Computed values

zinc-blende FeN in F-43m, no. 216, +1.5% (001) biaxial strain
functional: DFT-PBE
theoretical density: 6.060 g/cm^3
mean NN distance: 1.839 Å
shortest bond length from Fe to its first coordination sphere: 1.839 Å
longest Fe–X distance (X = first-shell neighbor): 1.839 Å
strain along the (001) plane normal: -2.052 %

pyrite-type PdS2 in Pa-3
functional: DFT-PBEsol
theoretical density: 5.659 g/cm^3
mean NN distance: 2.194 Å
unit cell dimension a: 5.850 Å
mean distance d_avg of the 4 nearest atoms from the S site: 2.372 Å
expt.: PdS2 (Pbca): density 4.75 g/cm³

tetragonal Y2AsPSe8 in I-4m2, no. 119
functional: DFT-PBEsol
theoretical density: 4.575 g/cm^3
mean NN distance: 2.409 Å
unit cell dimension a: 9.314 Å
cell length c: 7.661 Å
first-shell ⟨d⟩ at the Se site: 2.322 Å

Li3Cd in Fm-3m
functional: DFT-PBEsol
theoretical density: 3.105 g/cm^3
mean NN distance: 2.850 Å
unit cell dimension a: 6.581 Å
mean distance d_avg of the 8 nearest atoms from the Cd site: 2.850 Å

cubic MoCsH3 in Pm-3m, no. 221
functional: DFT-PBEsol
remark: doubtful
theoretical density: 5.567 g/cm^3
mean NN distance: 2.222 Å
mean distance d_avg of the 2 nearest atoms from the H site: 2.052 Å

tetragonal H4AlNF4 in I4/mcm, no. 140
functional: PBE+D3(BJ)
theoretical density: 2.410 g/cm^3
mean NN distance: 1.418 Å
unit cell dimension a: 5.110 Å
cell length c: 12.77 Å
mean distance d_avg of the 6 nearest atoms from the Al site: 1.824 Å
expt.: a = 5.078, c = 12.715 Å

rhombohedral Ru2N in R-3m, no. 166
functional: DFT-r2SCAN
theoretical density: 10.85 g/cm^3
mean NN distance: 2.125 Å
unit cell dimension a: 2.749 Å
cell length c: 15.17 Å
mean distance d_avg of the 3 nearest atoms from the Ru site: 2.125 Å

orthorhombic Zr3SrBa2O9 in Cmmm, no. 65
functional: DFT-PBEsol
theoretical density: 5.992 g/cm^3
mean NN distance: 2.245 Å
unit cell dimension a: 5.888 Å
unit cell dimension b: 17.64 Å
cell length c: 4.161 Å
mean distance d_avg of the 6 nearest atoms from the Zr site: 2.081 Å

spinel Ge3N4
functional: DFT-PBEsol
theoretical density: 6.484 g/cm^3
mean NN distance: 1.930 Å
unit cell dimension a: 8.248 Å
shortest Ge nearest-neighbor distance: 1.904 Å
expt.: density 6.57 g/cm³ (γ, spinel), a = 8.213 Å (powder, X-ray diffraction)

monoclinic Al5GaN6 in Pm, no. 6
functional: DFT-PBEsol
theoretical density: 3.759 g/cm^3
mean NN distance: 1.896 Å
unit cell dimension a: 5.383 Å
unit cell dimension b: 3.111 Å
cell length c: 7.616 Å
β angle of the conventional unit cell: 90.05 degrees

Nb3GeO8 in P4/mmm
functional: DFT-PBE
theoretical density: 6.213 g/cm^3
mean NN distance: 2.106 Å
unit cell dimension a: 3.533 Å
mean distance d_avg of the 8 nearest atoms from the Nb site: 2.151 Å

bct Sn in I4/mmm, no. 139
functional: DFT-PBE
theoretical density: 7.099 g/cm^3
mean NN distance: 3.321 Å
unit cell dimension a: 3.630 Å
cell length c: 4.215 Å
mean distance d_avg of the 12 nearest atoms from the Sn site: 3.424 Å
expt.: a = 3.182, c = 5.831 Å (diffraction); Sn (white tin (tetragonal), I41/amd): density 7.31 g/cm³

trigonal Mo2Nb3WC3 in P3m1, no. 156
functional: DFT-r2SCAN
theoretical density: 9.608 g/cm^3
mean NN distance: 2.151 Å
unit cell dimension a: 3.100 Å
cell length c: 14.34 Å
mean distance d_avg of the 3 nearest atoms from the W site: 2.130 Å

CdZnTe2 in R3m
functional: DFT-PBEsol
theoretical density: 5.845 g/cm^3
mean NN distance: 2.670 Å
unit cell dimension a: 4.421 Å
cell length c: 21.80 Å
shortest Cd nearest-neighbor distance: 2.764 Å

orthorhombic NbSiO4 in Cmmm, no. 65
functional: DFT (LDA)
theoretical density: 5.407 g/cm^3
mean NN distance: 1.812 Å
unit cell dimension a: 6.372 Å
unit cell dimension b: 6.489 Å
cell length c: 2.748 Å
mean distance d_avg of the 6 nearest atoms from the Nb site: 2.024 Å

orthorhombic WTa2GeSi4 in Pmm2, no. 25
functional: DFT-r2SCAN
theoretical density: 9.781 g/cm^3
mean NN distance: 2.613 Å
unit cell dimension a: 3.194 Å
unit cell dimension b: 8.277 Å
cell length c: 4.692 Å
mean distance d_avg of the 12 nearest atoms from the Ge site: 2.865 Å